| compound | space group | system | functional | remark | result | lab value |
|---|---|---|---|---|---|---|
| ordered PbS$_{0.25}$Se$_{0.25}$Te$_{0.5}$ | Imma, orthorhombic | ordered, space group Imma, 46% unlike pairs | PBEsol | - | V/N 30 Å3/atom | - |
| Y2Cu2Se | P-6m2 | - | MS2 | - | DOS near E$_{F}$ (about ±0.2 eV) 0.558 states/eV per atom | - |
| HfSnS$_{2}$Se$_{2}$ | C2/m, monoclinic | - | r²SCAN | - | DOS near E$_{F}$ (about ±0.2 eV) 0.106 states/eV per atom | - |
| C$_{2}$H$_{5}$F$_{6}$N$_{2}$Bi | P2$_{1}$/c, monoclinic | in the C$_{2}$H$_{5}$F$_{6}$N$_{2}$Sb lattice | r²SCAN+D4 | - | electron effective mass m* 1.91 m_e | - |
| MoNi$_{9}$As$_{2}$ | P4/mmm, tetragonal | - | r²SCAN | - | length of lattice vector a 3.556 Å; c-axis lattice parameter 10.82 Å; crystallographic density D$_{x}$ 9.391 g/cc; mean distance to the closest neighbouring atom 2.507 Å; shortest center-to-vertex distance in the Ni coordination polyhedron 2.490 Å; longest Ni–neighbour distance in the first coordination sphere 2.587 Å | - |
| MoCu | Pmma, orthorhombic | - | HISS | - | DOS near E$_{F}$ (about ±0.2 eV) 0.484 states/eV per atom; mean Fermi velocity ⟨v$_{F}$⟩ 5.312 10⁵ m/s | - |
| Ru$_{3}$AgCu$_{4}$ | P2/m, monoclinic | - | PBEsol | - | crystallographic density D$_{x}$ 10.69 g/cc; mean distance to the closest neighbouring atom 2.563 Å; length of lattice vector a 5.380 Å; unit-cell edge length b 2.611 Å; c-axis lattice parameter 7.360 Å; β angle of the conventional unit cell 91.07 ° | - |
| Ag$_{2}$CdBr$_{2}$I$_{2}$ | P1, triclinic | - | optB88-vdW | - | V/N 35 Å3/atom | - |
| 15R-ZnS | - | - | PBEsol | - | V/N 19 Å3/atom | volume = 19.85 Å³/atom (15-layer polytype, diffraction) |
| CuGe$_{2}$SSe$_{2}$ | Imm2, orthorhombic | - | r²SCAN | - | V/N 19 Å3/atom | - |
| MgIn$_{2}$SnN$_{4}$ | Pmm2, orthorhombic | - | LAK | doubtful: it includes the strain energy of another functional's geometry | E$_{f}$ -0.2 eV/atom | - |
| TiRh3 | Pm-3m | - | r²SCAN | - | mean Fermi velocity ⟨v$_{F}$⟩ 4.241 10⁵ m/s | - |
| WO3 | Pbcn | +3.6% uniaxial strain along [001], other dimensions held | r²SCAN | doubtful | hole effective mass m$_{h}$* harmonically averaged over directions 1.720 m_e | - |
| Heusler Ni$_{2}$MnSn | Fm$\bar{3}$m, cubic | - | PBEsol | - | computed band-gap energy 0.0 eV | - |
| Mn$_{4}$PdNi | Amm2, orthorhombic | - | MACE-MPA-0 (machine-learned potential) | - | softest optical mode frequency at q = 0 (negative if unstable) 80.52 cm-1 | - |
| WPt$_{3}$ | Pm$\bar{3}$n, cubic | - | PET-OMat-S (machine-learned potential) | doubtful: the cell is unstable against strain in DFT | elastic constant C$_{11}$ 511.4 GPa; elastic constant C$_{12}$ 132.4 GPa; elastic constant C$_{44}$ -15.20 GPa | - |